## trigonal S$_{4}$SnZr in P3m1
DFT-LDA results
conduction-band effective mass: 0.49 m_0

## rhombohedral C$_{2}$TaV in R-3m
DFT (PBE) results
calculated band gap E$_{g}$: 0.00 eV

## GaInTe$_{2}$, two-dimensional crystal, two layers, turned 180°, Te over Te
PBE+D3(BJ) results
remark: doubtful
E$_{vac}$ − E$_{CBM}$: 4.12 eV

## Si3CSn2 in Cm
revPBE results
average DOS within approximately ±0.4 eV of the Fermi level: 0.404 states/eV per atom

## MoS2, sheet
MS2 results
E$_{vac}$ − E$_{CBM}$: 4.26 eV

## Th2N2BrCl in P4mm, 1 + 1 superlattice
PET-MAD-S 1.6 (machine-learned potential) results
Voigt–Reuss–Hill shear modulus: 40.36 GPa
Young's modulus E in the Hill approximation: 99.88 GPa
highest phonon frequency at q = 0 for the cell used in the calculation: 578.1 cm-1
Poisson's ratio from the Hill-averaged bulk and shear moduli: 0.237
isotropic aggregate V$_{P}$: 3.790 km s⁻¹
isotropic aggregate V$_{S}$: 2.224 km s⁻¹

## Bi$_{2}$Se$_{2}$Te, two-dimensional crystal, two layers, parallel, Se over Se
DFT-LDA results
valence band maximum below the vacuum level: 5.92 eV

## trigonal CeCuP$_{2}$Zn in P3m1
PET-OMat-S (machine-learned potential) results
volume per atom: 18.6 Å³/atom

## NbSSe, two-dimensional crystal, two layers, parallel, Se over Nb
rSCAN results
average DOS within approximately ±0.2 eV of the Fermi level: 0.860 states/eV per atom

## cubic Hg$_{2}$NaSr in Fm-3m
DFT-LDA results
calculated band gap E$_{g}$: 0.00 eV

## hexagonal CaClHO in P6$_{3}$mc
DFT (PBE) results
heat of formation: -2.15 eV per atom

## tetragonal AgCu$_{2}$Ni in P4/mmm
DFT (PBEsol) results
heat of formation: 0.14 eV per atom

## orthorhombic C$_{2}$N$_{4}$Nb$_{3}$Ta$_{3}$ in Pmm2, 1 + 1 superlattice
DFT (PBE) results
average DOS within approximately ±0.4 eV of the Fermi level: 0.383 states/eV per atom

## KAgTa2O6 in P4/mmm, 1 + 1 superlattice
DFT (PBEsol) results
calculated band gap E$_{g}$: 2.03 eV

## tetragonal Fe$_{2}$Si$_{2}$Tm in I4/mmm
DFT (PBE) results
ρ: 7.499 g/cm³
average nearest-neighbor distance: 2.432 Å
unit-cell edge length a: 3.913 Å
lattice constant c: 9.742 Å
mean Si–neighbor distance (5 nearest neighbors): 2.330 Å

## anatase O$_{2}$Ti
GW (G0W0 from PBEsol) results
calculated band gap E$_{g}$: 3.74 eV
measured: band gap = 3.2 eV (anatase)

## tetragonal Si$_{2}$W in I4/mmm
PET-MAD-S 1.6 (machine-learned potential) results
Voigt–Reuss–Hill shear modulus: 176.9 GPa
Young's modulus E in the Hill approximation: 411.9 GPa
second-order elastic constant C$_{11}$: 379.8 GPa
second-order elastic constant C$_{12}$: 117.9 GPa
second-order elastic constant C$_{13}$: 89.94 GPa
second-order elastic constant C$_{33}$: 490.6 GPa
measured: shear modulus = 204 GPa, Young's modulus = 468 GPa, C11 = 442.8 GPa, C12 = 121.7 GPa, C13 = 81 GPa, C33 = 552.3 GPa

## ClZr, two-dimensional crystal, two layers, turned 180°, Cl over Zr
DFT (PBEsol) results
remark: doubtful
average DOS within approximately ±0.2 eV of the Fermi level: 0.250 states/eV per atom

## rhombohedral AlHf$_{3}$SnZr$_{3}$ in R3, 1 + 1 superlattice
DFT (PBEsol) results
calculated band gap E$_{g}$: 0.00 eV

## rhombohedral Au$_{2}$Bi$_{2}$Cl$_{2}$NP in R3m, 1 + 1 superlattice
rSCAN results
average DOS within approximately ±0.4 eV of the Fermi level: 0.336 states/eV per atom

## Ta2SnPbS4 in P-3m1, 1 + 1 superlattice
PET-MAD-S 1.6 (machine-learned potential) results
Voigt–Reuss–Hill shear modulus: 26.11 GPa
Young's modulus E in the Hill approximation: 69.45 GPa
highest phonon frequency at q = 0 for the cell used in the calculation: 378.1 cm-1
Poisson's ratio from the Hill-averaged bulk and shear moduli: 0.330

## monoclinic S$_{3}$SeSn$_{2}$ in C2
PET-OMat-S+D3(BJ) (machine-learned potential) results
remark: doubtful: it relaxed to a cell whose proportions differ from the given one's by over 8%
heat of formation: -0.40 eV per atom

## trigonal Ag2 Ga2 S1 Se1 Te2 in P3m1, #156, 2/2 SL
DFT (PBEsol) results
volume per atom: 21.3 Å³/atom

## InNTi$_{2}$ MAX phase
r2SCAN meta-GGA results
unit-cell edge length a: 3.073 Å
lattice constant c: 14.04 Å
ρ: 6.495 g/cm³
average nearest-neighbor distance: 2.318 Å
mean In–neighbor distance (12 nearest neighbors): 3.024 Å
measured: a = 3.074, c = 13.975 Å (powder XRD), density = 6.54 g/cm³ (hexagonal, X-ray density)